Calculations on CaV₂As₂ in P3̄m1, No. 164 (+0.75% biaxial strain parallel to (0001)) with PBE yield a DOS near EF (about ±0.2 eV) of 0.492 states/eV per atom, an E(ε) − E(0) of 1.216 meV atom⁻¹ and a mean in-plane normal stress in the tension-positive convention of 1.357 GPa. Calculations on TiHf₂C₂N in I4mm, No. 107 with MACE-MPA-0 (machine-learned potential) (remark: without LO-TO splitting) yield a top zone-centre optical mode of 648 cm⁻¹. Calculations on AuCu3-type YIn₃ in Pm3̄m, No. 221 with r2SCAN yield a lowest q = 0 optical phonon frequency ν_opt (minus sign if imaginary) of 90.58 cm⁻¹. Calculations on a nanosheet of ordered Mo₀.₅W₀.₅Te₂ (isotropic in-plane strain of -0.75%) with PBE yield a calculated band-gap energy of 1.2 eV. With LDA, we obtain for Ta₂NbN₃ in R32, No. 155 an elastic constant C44 of 259.8 GPa, a polycrystalline Poisson's ratio ν (Hill average) of 0.220, a vL (polycrystal) of 7.361 km s⁻¹, a S-wave velocity of the polycrystalline material of 4.410 km s⁻¹ and a Debye temperature (elastic) of 664.5 K. Calculations on InGaAl₂N₄ in I4̄2m, No. 121 with PBE0@PBE yield a calculated band-gap energy of 3.6 eV. Calculations on Cd3Se2Te in P3m1 (+3.6% shear strain between [1-100] and [11-20]) with PBE yield an E(ε) − E(0) of 2.039 meV atom⁻¹ and a stress in shear of 0.568 GPa. With PBE, we obtain for BaHfAl4 in F-43m (+2% biaxial strain in the (111) plane) an average volume per atom of 22 Å³ per atom. Calculations on Zr₂SSeTe₂ in P3m1, No. 156 ([11̄00] axis strained uniaxially by +1%) with PBE+D3(BJ) yield a lattice parameter a of 3.761 angstrom, a cell length c of 12.94 angstrom, a volumetric mass density of 5.787 g/cm3, an avg. NN distance rNN of 2.721 angstrom, a min. S–1NN distance of 2.553 angstrom and a longest S–neighbour distance in the first coordination sphere of 2.557 angstrom. Calculations on NbFeSb (niobium iron antimonide) in F4̄3m, No. 216 with HSE06 yield a calculated minimum direct band gap of 2.005 eV. With PBEsol, we obtain for InGaAl₂P₄ in P3m1, No. 156 an average volume per atom of 22 Å³ per atom. Calculations on goethite (HFeO₂) in Pnma, No. 62 ([100] axis strained uniaxially by +1%) with PBE yield an average volume per atom of 9 Å³ per atom. In the lab, unstrained HFeO2 (Pnma) shows a volume of 8.63 Å³/atom (273 K, diffraction). Calculations on ZrMoCN in P3m1, No. 156 ([0001] axis strained uniaxially by -1.5%) with LDA yield a DOS near EF (about ±0.2 eV) of 0.685 states/eV per atom, a Fermi velocity averaged over the Fermi surface of 3.245 10⁵ m/s, an E(ε) − E(0) of 2.576 meV atom⁻¹ and a uniaxial stress (+ tensile, − compressive) of -4.813 GPa. Calculations on Sr₂LaRuO₆ in R3̄, No. 148 (+3% biaxial strain parallel to (112̄0)) with PBEsol yield a largest local spin magnetic moment μ_spin of 1.991 μB. Calculations on EuRu₂GaAs in I4mm, No. 107 with PBE yield a lattice parameter a of 4.302 angstrom, a cell length c of 10.16 angstrom, a volumetric mass density of 8.804 g/cm3, an avg. NN distance rNN of 2.612 angstrom, a min. Ru–1NN distance of 2.422 angstrom and a longest Ru–neighbour distance in the first coordination sphere of 2.483 angstrom. With vdW-DF-cx, we obtain for Al₂H in R3̄m, No. 166 (remark: doubtful: it includes the strain energy of another functional's geometry) an E_form of 0.2 eV atom⁻¹. With PET-OMat-S (machine-learned potential), we obtain for GaBP₂ in R3m, No. 160 a lowest q = 0 optical phonon frequency ν_opt (minus sign if imaginary) of 126.5 cm⁻¹. With r2SCAN, we obtain for Ni₂TiO₅ in C2/c, No. 15 a magnetic moment of 0.2 μB per atom. Calculations on anatase hafnia in I4₁/amd, No. 141 (9 GPa) with PBE yield a CBM effective mass of 0.56 mₑ. With r2SCAN, we obtain for V₄Fe₃AgO₁₂ in R3̄, No. 148 a largest local spin magnetic moment μ_spin of 3.580 μB. Calculations on Si₂GeO₆ in C222, No. 21 (+3% biaxial strain parallel to (001)) with PBE yield an average volume per atom of 15 Å³ per atom. With PBEsol, we obtain for Si₂CN₄ in Aea2, No. 41 (-1% biaxial strain parallel to (001)) (remark: doubtful) a hole eff. mass (directional harmonic avg.) of 1.964 mₑ. Calculations on rock-salt cesium fluoride (+1% biaxial strain parallel to (001)) with r2SCAN yield an average volume per atom of 28 Å³ per atom. In the lab, unstrained CsF (Fm-3m) shows a volume of 27.11 Å³/atom (diffraction). With LDA, we obtain for PdSe₂ (palladium diselenide) in Pa3̄, No. 205 (starting from the pyrite prototype) an average volume per atom of 19 Å³ per atom. As measured, PdSe2 (Pbca) has a volume of 21.20 Å³/atom (diffraction).